First-principles data

rhombohedral perovskite KNbO3 by PET-OMat-S (machine-learned potential) => volume 13.7 Å^3/atom; vs experimental value: KNbO3 (P4mm): volume = 12.98 Å³/atom (diffraction)
ruthenium nickel germanide (RuNi3Ge4) (space group Pm), [001] axis strained uniaxially by +1.2% by DFT-PBEsol => density of electronic states g(E) within roughly 0.2 eV on either side of the Fermi level 0.285 states/eV per atom, elastic strain energy 0.915 meV per atom, uniaxial stress σ (positive in tension) 1.949 GPa
ordered PbS0.5Se0.5 (space group Pmm2) by PET-OMAD-S (machine-learned potential) => heat of formation -0.53 eV/atom
zirconium niobium carbide (Zr3Nb2C5) (space group I4/mmm), pressure: 10 GPa by DFT-PBEsol => density of electronic states g(E) within roughly 0.2 eV on either side of the Fermi level 0.293 states/eV per atom
CSiO4 (space group I4_1md) by DFT-r2SCAN (remark: doubtful: it includes the strain energy of another functional's geometry) => heat of formation -1.96 eV/atom
lead tin sulfide (PbSnS2) (space group Cm) by rev-vdW-DF2 => mass density 6.346 g cm⁻³, nearest-neighbor distance averaged over all atoms 2.881 Å, lattice parameter a 13.81 Å, b-axis length 4.161 Å, c 7.215 Å, cell angle beta (conventional cell) 100.0 °; vs experimental value: PbSnS2 (teallite, Pnma): density = 6.36 g/cm³ (measured on mineral)
ordered Ga0.5Al0.5As0.5Sb0.5 (space group R3m), +1.6% isotropic strain within the (0001) plane by r²SCAN+rVV10 => lowest zone-centre optic mode frequency (negative when imaginary) 59.22 cm-1
scandium tantalum oxide (ScTaO4) (space group P2/c), using the LuTaO4 cell parameters by DFT-PBE (remark: doubtful) => effective mass of electrons 2.16 m₀
gallium scandium oxide (GaSc3O6) (space group R3), +2% isotropic strain within the (0001) plane by DFT-PBEsol => reciprocal of the direction-averaged inverse hole effective mass 1.147 m₀, elastic strain energy 9.757 meV per atom, average of the two in-plane principal stresses (tension taken as positive) 7.268 GPa
wolframite-type MgWO4 (space group P2/c), +1.6% biaxial strain in the (100) plane, other dimensions held by DFT-PBEsol => lowest zone-centre optic mode frequency (negative when imaginary) 93.39 cm-1, mean high-frequency relative permittivity 4.399, directionally averaged long-wavelength refractive index 2.098; vs experimental value: unstrained MgWO4 (P2/c): refractive index = 2.016 (at 1064 nm, middle principal value, prisms)
TlAsS2 (space group R-3m) by DFT-PBEsol => lowest zone-centre optic mode frequency (negative when imaginary) 46.51 cm-1
Mn2PCl (space group R-3m) by DFT-PBE => heat of formation -0.37 eV/atom